r2SCAN predicts that L12 PtPd3 (under biaxial strain of -3% in the (001) plane) has a volume of 14.7 Å^3/atom.

PET-OMat-S (machine-learned potential) predicts that In3GaPSb3 [R3m] has a Hill shear modulus of 21.28 GPa, a VRH-averaged elastic modulus E of 54.42 GPa, a C11 of 72.55 GPa, a C12 of 26.51 GPa, a C13 of 21.87 GPa and a C33 of 83.56 GPa.

r2SCAN gives Gd3Rb2TlS6 [C2/m] a formation energy of -2.00 eV atom⁻¹.

r2SCAN gives TiZnBi [I4/mmm] a volume of 20.4 Å^3/atom.

HSE06+D3 gives ZnI2 [P-3m1] a calculated bandgap energy of 2.93 eV. Experiment gives ZnI2 (I41/acd) a band gap of 4.75 eV.

HSE06 predicts that Sr2AlTaO6 [C2/m] has a calculated bandgap energy of 5.27 eV.

TPSS predicts that Pt4Al3Sn5 [P-43m] (remark: doubtful: it includes the strain energy of another functional's geometry) has a mixing enthalpy with respect to Fm-3m PtSn2 and Fm-3m PtAl2 of 3.231 meV atom⁻¹.

r2SCAN gives CaHfN2 [I-42d] a low-frequency dielectric constant of 11.0.

PBEsol predicts that Ti2MoSi6 [C222] has a bulk modulus K of 175 GPa.

rev-vdW-DF2 predicts that AgAlTe2 [Pmn2_1] (under biaxial strain of -0.8% in the (100) plane) has a calculated bandgap energy of 0.00 eV. Measurements on unstrained AgAlTe2 (I-42d) find a band gap of 2.27 eV.

PET-OMAD-S (machine-learned potential) predicts that WTi3C4 [Amm2] has a formation energy of -0.06 eV atom⁻¹.

r2SCAN predicts that HfW2VC4 [I4/mmm] has a formation energy of -0.31 eV atom⁻¹.

PBEsol predicts that MgBe2Zn2S5 [R3m] has a C13 of 46.51 GPa, a C33 of 165.5 GPa, a C44 of 23.28 GPa, a Poisson's ratio νH in the Hill approximation of 0.318, an aggregate compressional wave velocity VP of 6.250 km s⁻¹ and a transverse sound velocity vt of the polycrystalline aggregate of 3.230 km s⁻¹.

PBEsol predicts that WMo4 [R-3m] has a density of states within about 0.2 eV of the Fermi energy of 0.569 states/eV per atom.

LDA gives SO2 [Aea2] a volume of 13.3 Å^3/atom. Experimentally, SO2 (Aea2) has a volume of 18.45 Å³/atom (143 K, diffraction).

PET-MAD-S 1.6 (machine-learned potential) predicts that Cd2Zn4S5Se [R3m] has a formation energy of -0.91 eV atom⁻¹.